{"formula": "Ga3Sb2As", "sg": "P3m1", "case": "(0001)-plane biaxial strain: -1.5%", "xc": "MACE-MPA-0 (machine-learned potential)", "ΔE vs. the undeformed cell [meV per atom]": 4.398, "mean in-plane stress σ_∥ (positive = tensile) [GPa]": -1.720}
{"formula": "Si", "sg": "Ia-3", "lab value": "volume 18.26 Å³/atom (diffraction)", "xc": "PET-OMAD-S (machine-learned potential)", "mean atomic volume [Å3/atom]": 18.0}
{"formula": "B1 CsI", "xc": "LDA", "harmonic average of the effective mass of holes over crystal directions [m_0]": 0.952}
{"formula": "AlIn3P2N2", "sg": "Imm2", "xc": "LDA", "remark": "doubtful: it includes the strain energy of another functional's geometry", "energy difference ΔE with respect to the Amm2 ordered configuration [meV per atom]": -0.453}
{"formula": "Ga2InN3", "sg": "P-3m1", "xc": "PBEsol", "mean atomic volume [Å3/atom]": 10.5}
{"formula": "TaNb3As2Sb2", "sg": "Cm", "xc": "B3LYP", "calculated band gap [eV]": 0.54}
{"formula": "SnC9Si6", "sg": "P3m1", "xc": "GFN1-xTB (tight binding)", "lowest zone-center optical phonon frequency (negative if imaginary) [cm-1]": -73.20}
{"formula": "W2AlLiO8", "sg": "P2", "xc": "HSE06@PBE", "calculated E_g (direct) [eV]": 4.980}
{"formula": "Mo2SeTe3", "sg": "P3m1", "xc": "PBE+D3(BJ)", "a [Å]": 3.441, "cell length c [Å]": 13.45, "density ρ [g/cm^3]": 7.872, "average nearest-neighbor distance ⟨d_NN⟩ [Å]": 2.657}
{"formula": "Hf4SO7", "sg": "P1", "case": "+2% uniaxial strain parallel to [010]", "xc": "LDA", "CBM effective mass [m_0]": 1.58}
{"formula": "CrMoW2N4", "sg": "P3m1", "xc": "PBEsol", "mean atomic volume [Å3/atom]": 9.5}
{"formula": "GeSi3O8", "sg": "P2/m", "case": "(001)-plane biaxial strain: +2%", "xc": "rigid-ion Morse (force field)", "ΔE vs. the undeformed cell [meV per atom]": 12.11, "mean in-plane stress σ_∥ (positive = tensile) [GPa]": 11.07}
{"formula": "GaAlN2", "sg": "P3m1", "xc": "LDA", "single-crystal elastic constant C33 [GPa]": 401.4, "single-crystal elastic constant C44 [GPa]": 101.8, "Poisson's ratio (Voigt–Reuss–Hill average)": 0.255, "H_V (empirical estimate) [GPa]": 17.86, "longitudinal sound velocity v_l (polycrystalline) [km/s]": 8.620, "shear sound speed (polycrystalline) [km/s]": 4.944}
{"formula": "w-BN", "sg": "P63mc", "case": "+1.2% biaxial strain in the (0001) plane", "lab value": "BN (hexagonal (h-BN), P63/mmc): smallest direct gap 6.45 eV (film, doped, 300 K, photocurrent excitation spectroscopy)", "xc": "revPBE+D3", "calculated E_g (direct) [eV]": 8.230}
{"formula": "Ge3Sn3N8", "sg": "P-6", "case": "(0001)-plane biaxial strain: +2.4%", "xc": "PBE", "ΔE vs. the undeformed cell [meV per atom]": 12.50, "mean in-plane stress σ_∥ (positive = tensile) [GPa]": 5.856}
{"formula": "Cr2Te3", "sg": "R-3", "lab value": "CrTe1.5 (alloy, P-31c): saturation moment per atom 0.72 μB (5 K, magnetisation isotherm)", "xc": "LDA", "magnetic moment per atom [Bohr magnetons per atom]": 0.02}
{"formula": "delafossite AlCuO2", "sg": "R-3m", "lab value": "electronic permittivity 3.6 (single crystal, along c, refractive index from interference fringes)", "xc": "PBEsol", "lowest zone-center optical phonon frequency (negative if imaginary) [cm-1]": 154.8, "one-third of the trace of the high-frequency dielectric tensor": 5.653, "long-wavelength index of refraction (isotropic average)": 2.378, "birefringence (n_e − n_o)": -0.347}
{"formula": "WTe2", "case": "2D sheet", "xc": "HSE06", "IP [eV]": 4.98}
{"formula": "InRhLi2", "sg": "F-43m", "xc": "rev-vdW-DF2", "mean atomic volume [Å3/atom]": 15.7}
{"formula": "AuInO", "sg": "P4/mmm", "xc": "RPBE", "E_form [eV per atom]": 0.04}
{"formula": "GeTi2O6", "sg": "C2", "xc": "PBE", "remark": "doubtful", "CBM effective mass [m_0]": 1.81}
{"formula": "Ag3Cu3Bi2", "sg": "Pmm2", "xc": "PET-MAD-S 1.6 (machine-learned potential)", "mean atomic volume [Å3/atom]": 18.5}
{"formula": "Ti2CaBaO6", "sg": "Amm2", "xc": "PET-OMAD-S (machine-learned potential)", "mean atomic volume [Å3/atom]": 12.1}
{"formula": "AlPd2Si2", "sg": "P-3m1", "case": "in the unit cell of Co2AlSi2", "xc": "PBEsol", "average nearest-neighbor distance ⟨d_NN⟩ [Å]": 2.228, "Pd-site bond length averaged over the 11 nearest neighbours [Å]": 2.471}
{"formula": "AlScLa2O6", "sg": "P4/mmm", "xc": "PBE", "lowest zone-center optical phonon frequency (negative if imaginary) [cm-1]": -113.5}
{"formula": "1T-HfS2", "sg": "P-3m1", "case": "+3% biaxial strain in (0001), no Poisson relaxation", "xc": "PBE+D3(BJ)", "ΔE vs. the undeformed cell [meV per atom]": 19.28, "mean in-plane stress σ_∥ (positive = tensile) [GPa]": 4.629}
{"formula": "TiBiO3", "sg": "Pm-3m", "case": "under 2 GPa pressure", "xc": "r²SCAN", "a [Å]": 3.930, "density ρ [g/cm^3]": 8.343, "average nearest-neighbor distance ⟨d_NN⟩ [Å]": 2.128, "min. Bi–1NN distance [Å]": 2.779, "longest Bi bond length in the first coordination shell [Å]": 2.779, "relative volume change [%]": -1.003}
{"formula": "Sn3Co3Si", "sg": "Cm", "xc": "r²SCAN", "mean atomic volume [Å3/atom]": 16.6}
{"formula": "antifluorite PbMg2", "case": "-1.5% uniaxial strain parallel to [001]", "lab value": "unstrained PbMg2 (Fm-3m): volume 26.38 Å³/atom (293 K, diffraction)", "xc": "PBE", "mean atomic volume [Å3/atom]": 27.3}
{"formula": "TiLaSi", "sg": "I41md", "xc": "PBEsol", "remark": "doubtful: it includes the strain energy of another functional's geometry", "E_form [eV per atom]": -0.27}
{"formula": "TiSi4C5", "sg": "R3m", "case": "(0001)-plane biaxial strain: +2%", "xc": "mBJ", "calculated E_g (direct) [eV]": 1.901}
{"formula": "elpasolite YNaCs2Br6", "sg": "Fm-3m", "xc": "RPBE", "calculated band gap [eV]": 4.24}